crystal, space group, experimental value, functional, remark, calculated bandgap energy [eV]
WSb2O6, "P-1, #2", "WSb2O6 (P-1): band gap = 2.42 eV (nanostructure, UV-vis absorption edge of a suspension)", HSE06, -, 2.5
monoclinic tricalcium silicate, "Cm, #8", -, HSE06, -, 5.5
lanthanum magnesium antimonide La6Mg23Sb, "Fm-3m, #225", -, r2SCAN, -, 0.0
radium rhodium hydride Ra3Rh2H12, "P-3m1, #164", -, r2SCAN, -, 3.2
K3TlCl4, I4/mmm, -, HSE06, -, 4.4
K2PO4, "P21/c, #14", -, r2SCAN, -, 4.3
yttrium aluminum sulfide YAlS3, "R-3, #148", -, HSE06, -, 3.0
C8H6ClN3O, "P-1, #2", -, HSE06, -, 4.3
gadolinium ruthenium boride Gd2RuB6, "Pbam, #55", -, r2SCAN, -, 0.0
SnBF4, P21/c, -, r2SCAN, -, 0.0
barium lutetium copper oxide Ba2LuCu3O6, "P4/mmm, #123", -, r²SCAN+U, -, 0.9
calcium manganese fluoride CaMnF6, "R-3, #148", -, HSE06, -, 5.5
cesium scandium protactinium telluride Cs2ScPaTe4, "P2/m, #10", -, HSE06, -, 0.0
NdCrTeO6, "P-31c, #163", -, HSE06, 4f levels left out, 4.5
intermetallic Sc6NiRu5, "Immm, #71", -, r2SCAN, -, 0.0
sodium nickel fluoride Na2NiF5, "C2/c, #15", -, HSE06, -, 3.8
P4S3 (phosphorus sesquisulfide), "Pnma, #62", -, HSE06, -, 3.2
Li2NiF4 (lithium tetrafluoronickelate(II)), "Imma, #74", -, HSE06, -, 6.3
CsBiBrF3, C2/m, -, HSE06, -, 4.9
Fe3Co, R-3m, -, r2SCAN, -, 0.0
intermetallic Fe3Co2, "P4/mmm, #123", -, HSE06, -, 0.0
MnSnRuO6, P42nm, -, HSE06, -, 1.4
K2ZnGeO4, "Pca21, #29", -, HSE06, -, 4.8
calcium copper gold nitride Ca4CuAuN2, "Amm2, #38", -, HSE06, -, 0.0
C8H6BrN3O2, "P-1, #2", -, HSE06, -, 3.8
sodium thallium chloride Na2TlCl5, "Cmcm, #63", -, HSE06, -, 2.6
C34H42Si4, "P-1, #2", -, HSE06, -, 1.8
GdY3S6, P21/m, -, HSE06, -, 1.9
rubidium lithium antimonide RbLi2Sb, "Pmmn, #59", -, HSE06, -, 1.4
ThV2O6(SeO3), "Pbcm, #57", -, HSE06, -, 3.6
strontium indium tin oxide SrIn2SnO6, "R-3, #148", -, HSE06, -, 3.9
indium hafnium fluoride In2HfF6, "P-3m1, #164", -, HSE06, -, 1.4